First-principles data

compound & symmetry & theory & C33 [GPa] & C44 [GPa] & C66 [GPa] & measured \\
\hline
α-B$_{6}$O & - & B3LYP & 478 & 193 & 250 & - \\
CsH2PO4 & P21/m & optB86b-vdW & 40.9 & 10.3 & 10.2 & - \\
tetragonal TlInSe$_{2}$ & - & r2SCANh & 82.9 & 11.8 & 11.2 & C33 83.54 GPa (single crystal, ultrasonic pulse-echo overlap), C44 11.88 GPa (single crystal, ultrasonic pulse-echo overlap), C66 11.24 GPa (single crystal, ultrasonic pulse-echo overlap) \\
gamma-Ni & - & optB88-vdW & 281 & 124 & 124 & C44 122 GPa (single crystal, 298 K, zero magnetic field) \\
hcp Tc & - & DFT (PBEsol) & 596 & 137 & 140 & - \\
rock-salt AgBr & Fm$\bar{3}$m & optB86b-vdW & 72.6 & 6.3 & 6.3 & C44 7.65 GPa (195 K) \\
LiSrAlF$_{6}$ (LiSAF) & - & r2SCAN+rVV10 & 107 & 47.9 & 33.2 & - \\
cubic LaB$_{6}$ & Pm$\bar{3}$m & r2SCAN+D3 & 503 & 101 & 101 & C44 84 GPa (single crystal, 200 K, ultrasonic) \\
zinc-blende HgSe & - & HSEsol & 68.5 & 25.1 & 25.1 & C44 22 GPa (single crystal, 298 K) \\
layered LiCoO2 & - & DFT (LDA) & 240 & 67.1 & 136 & - \\
Ti$_{2}$AlC MAX phase & P6$_{3}$/mmc & r2SCAN+D3 & 305 & 125 & 133 & - \\
hematite (Fe$_{2}$O$_{3}$) & - & BEEF-vdW & 251 & 59.2 & 74.1 & C33 299.2 GPa (single crystal, 298 K, ultrasonic), C44 85.3 GPa (hematite, single crystal, natural crystal, slightly imperfect), C66 93.5 GPa (hematite, single crystal) \\
wurtzite CuH & - & r2SCAN+D4 & 169 & 37.4 & 36.3 & - \\
CoSb$_{3}$ skutterudite & - & optB86b-vdW & 191 & 50.8 & 50.8 & - \\
rock-salt ZrN & - & B3LYP & 524 & 124 & 124 & C44 138 GPa (295 K, neutron scattering) \\
kosmochlor (NaCrSi$_{2}$O$_{6}$) & - & DFT (r2SCAN) & 305 & 75.3 & 103 & - \\
CuSiO3·H2O & R-3 & revPBE+D3 & 153 & 37.7 & 38.2 & - \\
chalcopyrite ZnGeP2 & I-42d & AM05 & 128 & 66.6 & 66.5 & - \\
Ta$_{2}$AlC MAX phase & P6$_{3}$/mmc & LAK & 349 & 162 & 109 & - \\
NbFeSb & F-43m & HSEsol & 390 & 77.2 & 77.2 & - \\
rock-salt LaTe & - & r2SCANh & 150 & 9.2 & 9.2 & - \\
sphalerite-type CdTe & - & revPBE+D3 & 49.3 & 16.7 & 16.7 & C44 19.5 GPa \\
zinc-blende InP & F$\bar{4}$3m & optB88-vdW & 86.3 & 40.2 & 40.2 & C44 44.2 GPa (zinc blende, 300 K) \\
orthorhombic perovskite NaOsO$_{3}$ & - & r2SCAN+D4 & 271 & 73.1 & 79.9 & - \\
hexagonal close-packed Tm & - & DFT (LDA) & 104 & 31.8 & 32.1 & C33 81.5 GPa (ultrasonic velocities at room temperature), C44 28.2 GPa (ultrasonic velocities at room temperature) \\
β-FeB & Pnma & r2SCAN0 & 307 & 135 & 158 & - \\
rock-salt BaSe & Fm-3m & LAK & 87.4 & 17.0 & 17.0 & - \\
Ni2SiO4 & Fd-3m & optB88-vdW & 337 & 86.5 & 86.5 & C44 106 GPa (single crystal, 293 K, Brillouin spectroscopy) \\
gahnite (ZnAl$_{2}$O$_{4}$) & - & MS2 & 305 & 145 & 145 & C44 139 GPa (spinel, single crystal, 298 K, Brillouin scattering) \\
cubic NaBrO3 & P213, #198 & LAK & 72.8 & 18.1 & 18.1 & C44 15.08 GPa (single crystal) \\
B1 YbAs & - & optB88-vdW & 152 & 17.7 & 17.7 & C44 47 GPa (NaCl structure, single crystal, Brillouin scattering) \\
CsCl-type LaAg & - & PBE0 & 84.5 & 25.0 & 25.0 & C44 20.9 GPa (270 K, elastic constant measurement) \\